DFT results

Within MACE-MPA-0 (machine-learned potential), RhAl4 in I4/m is found to have a bulk modulus of 129 GPa.
Within SevenNet-l3i5 (machine-learned potential), Hf3Nb3Al2C4 in P3m1 is found to have a bulk modulus of 175 GPa.
Within PET-OMat-S (machine-learned potential), In5AsSb4 in R3m is found to have a bulk modulus of 40 GPa.
Within SevenNet-0 (machine-learned potential), Mg2GeSiN4 in Pc is found to have a bulk modulus of 159 GPa.
Hf2V in P-6m2 was studied in SevenNet-0 (machine-learned potential), where its bulk modulus equals 106 GPa.
Within SevenNet-l3i5 (machine-learned potential), Hf8C5 in R-3m is found to have a bulk modulus of 166 GPa.
Within PET-MAD-S 1.6 (machine-learned potential), AuCuSn2 in R-3 is found to have a bulk modulus of 82 GPa.
Within MS2, zinc-blende GaSb in F-43m (remark: doubtful: the result may have an error that comes from the set-up or the analysis) is found to have a bulk modulus of 41 GPa. In experiments on it, the bulk modulus is 56.35 GPa (298 K, ultrasonic wave velocities).
InAuSb2 in P3m1 was studied in PET-OMat-S (machine-learned potential), where its bulk modulus equals 43 GPa.
Within DFT (LDA), cubic BaZrO3 in Pm-3m (initial symmetry P4mm) is found to have a bulk modulus of 175 GPa.
Within SevenNet-l3i5+D3(BJ) (machine-learned potential), Cd3Hg3SSe5 in P3m1 is found to have a bulk modulus of 50 GPa.
TaTiW2 in F-43m was studied in DFT (PBEsol), where its bulk modulus equals 236 GPa.